We ran PBEsol on K1 O8 Sr5 Ta1 (space group Immm) and found that its density ρ is 5.12 g/cm³.
When UAu2Sn (space group I4/mmm) is calculated with r2SCAN, the density ρ is 14.03 g/cm³, the energy above the convex hull of competing phases is -71 meV per atom, the E<sub>coh</sub> per atom is 4.33 eV/atom and the density of states at the Fermi energy is 0.42 per eV per atom.
When Ac1 Au1 Pb1 (space group F-43m) is calculated with r2SCAN, the atomic volume is 32 A^3/atom.
We ran r2SCAN+rVV10 on Li2OsO5 (space group R32) and found that its density ρ is 4.26 g/cm³, its energy above the convex hull of competing phases is 71 meV per atom and its E<sub>coh</sub> per atom is 4.71 eV/atom.
When Mg1 Ni4 P2 (space group P4<sub>2</sub>/mnm) is calculated with r2SCAN, the enthalpy of formation is -0.6 eV/atom.
We ran HSE06 on KNO2 (space group Imm2) and found that its calculated energy gap is 4.4 eV.
We ran r2SCAN on Ga2 Pd1 (space group Fm-3m) and found that its density ρ is 7.86 g/cm³, its energy above the convex hull of competing phases is 19 meV per atom, its E<sub>coh</sub> per atom is 3.69 eV/atom and its density of states at the Fermi energy is 0.36 per eV per atom.
When AlB2-type ThNi<sub>2</sub> is calculated with r2SCAN+rVV10, the density ρ is 10.81 g/cm³, the energy above the convex hull of competing phases is 42 meV per atom, the E<sub>coh</sub> per atom is 5.77 eV/atom and the density of states at the Fermi energy is 1.08 per eV per atom.
When In2 Li1 Ni1 (space group Fm-3m) is calculated with r2SCAN+rVV10, the atomic volume is 16 A^3/atom.
We ran r2SCAN+rVV10 on PbBiTcO7 (space group P-3) and found that its density ρ is 6.24 g/cm³, its energy above the convex hull of competing phases is 55 meV per atom and its E<sub>coh</sub> per atom is 4.53 eV/atom.
We ran r2SCAN on Rh3 Se8 (space group R-3) and found that its atomic volume is 20 A^3/atom. In the lab, it shows a volume of 19.29 Å³/atom (diffraction).
When As5 Ni4 (space group P-6m2) is calculated with r2SCAN, the density ρ is 7.34 g/cm³, the E<sub>coh</sub> per atom is 3.90 eV/atom and the density of states at the Fermi energy is 0.48 per eV per atom.
When SnGeS3 (space group P21/c) is calculated with r2SCAN+rVV10, the magnetization M is 0.0 Bohr magnetons per atom.
When sodium indate (space group R-3m) is calculated with DD-r2SCANH with spin-orbit coupling, the DD-r2SCANH minimum direct gap minus fundamental gap is 0.09 eV.
When Cu2 In1 Tm2 (space group P4/mbm) is calculated with r2SCAN, the enthalpy of formation is -0.5 eV/atom.
We ran RPBE on the PbCl2-type zirconium diantimonide(101) surface and found that its ΔE_H (RPBE) is -0.49 eV, its CH<sub>3</sub> adsorption energy (RPBE) is 0.40 eV and its difference in adsorption energy (H minus CH<sub>3</sub>) calculated with the RPBE functional is -0.89 eV.